Simulation summary

At the HSE06 level, delafossite CuYO2 (R-3m) shows a computed bandgap of 3.97 eV. As measured, CuYO2 (phase not stated) has an optical gap of 3.5 eV. According to r2SCAN, In4AuCuSc6 (I4/mmm) has a density of states N(E) averaged over approximately E_F ± 0.4 eV of 0.737 states/eV per atom. At the MACE-MPA-0 (machine-learned potential) level, ordered Cd0.4Zn0.6S0.4Te0.6 (R3m) shows an average volume per atom of 28.6 Å3/atom. According to PET-MAD-S 1.6 (machine-learned potential), Ga2At3 (I41/amd) has an elastic stiffness coefficient c11 of 40.81 GPa, an elastic stiffness coefficient c12 of 14.71 GPa, an elastic stiffness coefficient c13 of 13.19 GPa, an elastic stiffness coefficient c33 of 38.06 GPa and an elastic stiffness coefficient c44 of -15.67 GPa. According to PBEsol, PtCs2C2 (P-3m1) has an E_f of -0.05 eV per atom. At the r2SCAN level, PdCuAsSe (P4/nmm) (remark: without LO-TO splitting) shows a highest-frequency Γ mode without LO–TO splitting of 226 cm^-1. According to r2SCAN, IrRu5CrTi (Amm2) has a distance from chromium to the furthest atom in its first coordination sphere of 2.771 angstrom. According to HSE06, HfWSe3Te (P3m1) (constrained to the WTiSe3Te lattice) has a density of states N(E) averaged over approximately E_F ± 0.4 eV of 0.305 states/eV per atom. According to CAM-B3LYP, ZnLiAgTe2 (P3m1) (constrained to the NaLiZnTe2 lattice) has a computed lowest direct band-gap energy E_dir of 3.883 eV. At the PET-OMAD-S (machine-learned potential) level, rhombohedral Al4C3 shows an average volume per atom of 11.5 Å3/atom. When Al4C3 (R-3m) is measured, the volume is 11.42 Å³/atom (diffraction). At the B3PW91 level, In3Hg2CdSb3O3 (Cm) shows a computed lowest direct band-gap energy E_dir of 1.165 eV. At the r2SCAN level, ordered Mg0.25Hg0.5Zn0.25Se (R3m) (+1.6% uniaxial deformation along [0001]) (remark: without LO-TO splitting) shows a highest-frequency Γ mode without LO–TO splitting of 294 cm^-1. At the PBEsol level, GaPtHfLi (F-43m) shows a lowest optical-branch frequency at the BZ center (negative for an imaginary mode) of 156.6 cm^-1, a mean high-frequency relative permittivity of 16.57, a mean κ_lat (T = 300 K) of 12.10 W/mK, a κ_l,avg (300 K, no isotope scattering) of 12.36 W/mK, a mean long-wavelength refractive index of 4.070 and a birefringence Δn (n_e − n_o) of 0.000. According to DD-PBE0, Li2Sc2Se3Te (C2) has a computed bandgap of 3.23 eV. At the MACE-MPA-0 (machine-learned potential) level, Ga2CuCaGe (I4mm) shows an average volume per atom of 19.0 Å3/atom. At the HSE12s level, CuAuZn4 (P4/mmm) shows a computed bandgap of 0.00 eV. At the rev-vdW-DF2 level, Nb3Ge5As (C2) shows a density of states N(E) averaged over approximately E_F ± 0.2 eV of 0.373 states/eV per atom. According to rVV10, ZnCN2 (R-3m) (remark: doubtful) has a direction-averaged hole mass m_h (harmonic mean) of 0.895 m_0. At the WC level, Mo3Nb (Fm-3m) shows a bulk modulus B of 252 GPa. According to HSE12s, orthorhombic IrV has a lowest optical-branch frequency at the BZ center (negative for an imaginary mode) of 133.5 cm^-1. According to HSE06, Sr2SnO4 (Cmce) (at 10 GPa) has a computed bandgap of 5.36 eV. As measured, Sr2SnO4 (Cmce) at ambient pressure has an optical gap of 4.6 eV (roughly, at an unstated temperature, by optical absorption). According to PET-OMat-S (machine-learned potential), Ga2CdTi (P4/mmm) has a Hill shear modulus of 40.36 GPa, a Young's modulus (Voigt–Reuss–Hill average) of 104.2 GPa, an elastic stiffness coefficient c11 of 134.2 GPa, an elastic stiffness coefficient c12 of 62.65 GPa, an elastic stiffness coefficient c13 of 51.10 GPa and an elastic stiffness coefficient c33 of 147.0 GPa. At the optB86b-vdW level, IrRu2CoSc2 (C2/m) shows a magnetic moment of 0.12 μB per atom. At the MACE-MPA-0 (machine-learned potential) level, Sn2Au (R-3m) (remark: doubtful) shows a lowest optical-branch frequency at the BZ center (negative for an imaginary mode) of 93.61 cm^-1.